Ba₂CaSeO₆ (Fm-3m) by HSE06 => computed Eg (direct) 4.436 eV
intermetallic TaRuPt₄ (F-43m) by SevenNet-0 (machine-learned potential) => enthalpy of formation -0.02 eV per atom
HfZr₂O (hafnium zirconium oxide) (C2), at 3 GPa by MGGAC => computed bandgap energy 0.00 eV
wurtzite AlP (P63mc), -0.75% biaxial strain in the (0001) plane by HSE06 => computed Eg (direct) 3.383 eV; vs experiment: unstrained AlP (zincblende, F-43m): smallest direct gap 3.63 eV (4 K, optical)
Kr (P6₃/mmc) by LDA => volume per atom 37.7 Å³ per atom
C₁₆H₁₆N₂Se₄ (P-1) by r2SCAN+D3(BJ) => D_calc 2.166 g/cm^3, ⟨dNN⟩ 1.216 Å, cell parameter a 6.188 Å, b 7.719 Å, lattice constant c 9.298 Å, avg. 1NN shell distance (Se site) 1.875 Å
InNbO₄ (indium niobium oxide) (P2/c), +1.5% uniaxial strain along [010] by PBEsol (remark: doubtful) => reciprocal of the direction-averaged inverse hole effective mass 1.999 m₀
C8H6O4 (P-1) by HSE06+D3(BJ) => computed bandgap energy 3.72 eV
Mo3ReS6Te2 (Cm) by rev-vdW-DF2 => volume per atom 19.9 Å³ per atom
intermetallic Co₃Pd₄Ni (Pmm2), -1% uniaxial strain along [010] by PBEsol+DMFT => computed bandgap energy 0.00 eV
intermetallic CuInSn (R-3m) by PBEsol => cell parameter a 4.468 Å, lattice constant c 21.90 Å, D_calc 7.815 g/cm^3, ⟨dNN⟩ 2.716 Å
9R perovskite BaSiO₃, -1.5% biaxial strain in the (0001) plane by rigid-ion Morse (force field) => volume per atom 12.0 Å³ per atom
intermetallic ScAuPb₅ (P4/mmm) by r²SCAN => computed bandgap energy 0.00 eV
C₆H₄S₄ (P2₁/c), at 4.5 GPa by rVV10 (remark: without LO-TO splitting) => ω_max(Γ) 3172 cm-1
PbGe₄SiN₈ (I-4) by LDA => computed Eg (direct) 1.466 eV
Y2Pt (Pnma), +2% biaxial strain in the (100) plane by r²SCAN => volume per atom 25.7 Å³ per atom
ZrNb₃Si₂ (zirconium niobium silicide) (Fmm2), +2% biaxial strain in the (010) plane by SevenNet-l3i5 (machine-learned potential) => volume per atom 17.5 Å³ per atom
intermetallic Hf₃Cr₂In₃ (Immm), spins alternating (001) planes by PBEsol => near-Fermi-level density of states (DOS, window half-width ≈ 0.4 eV) 0.890 states/eV per atom, largest single-site spin moment (m_max) 1.922 Bohr magnetons, energy relative to the FM-initialized state 1.61 meV per Cr atom
CV₂ (P-3m1), +2.4% uniaxial strain along [0001] by r²SCAN => near-Fermi-level density of states (DOS, window half-width ≈ 0.2 eV) 0.390 states/eV per atom, average Fermi velocity 2.358 10⁵ m/s, energy relative to the unstrained structure 8.230 meV per atom, uniaxial stress σ (positive in tension) 10.01 GPa
MoO3 (Cmcm), -2% uniaxial strain along [100] by rev-vdW-DF2 => volume per atom 12.6 Å³ per atom; vs experiment: unstrained MoO3 (Pnma): volume 12.68 Å³/atom (293 K, diffraction)
AgInSe₂ (silver indium selenide) (P4₂/m), +1% uniaxial strain along [100] by DD-r2SCANH => computed bandgap energy 4.00 eV; vs experiment: unstrained AgInSe2 (chalcopyrite, I-42d): band gap 1.23 eV (200 K, optical absorption)
intermetallic Ta₅Co₄Mo (P4/mmm) by HISS => computed bandgap energy 0.00 eV
intermetallic PtNi₂CuCo₄ (P4mm) by PBEsol+SOC => magnetization M 1.05 Bohr magnetons per atom
YAlO3 (R-3c) by HSE06 => computed bandgap energy 6.82 eV